DFT results

As measured, Cd0.5Zn0.5S0.5Se0.5 (wurtzite, P63mc) has a band gap of 2.43 eV (film, 300 K, optical transmission). CdZnSSe (space group P63mc) ((10-10) in-plane biaxial strain of +2%) was studied in r²SCAN0, where its calculated band gap equals 2.96 eV.
nickeline (NiAs) (space group P63/mmc) ((10-10) in-plane biaxial strain of +1.5%) was studied in r2SCAN meta-GGA, where its DOS near EF (about ±0.2 eV) equals 0.504 states/eV per atom, its avg. Fermi velocity vF equals 6.013 10⁵ m/s, its strain energy per atom equals 3.897 meV atom⁻¹ and its average in-plane stress (tensile positive) equals 2.859 GPa.
Within HSE06 hybrid DFT, RhGeS (space group P21/c) is found to have a calculated direct band gap of 0.758 eV.
BaSeF6 (space group C2) was studied in DFT (PBEsol) (remark: doubtful), where its CBM effective mass equals 1.86 mₑ.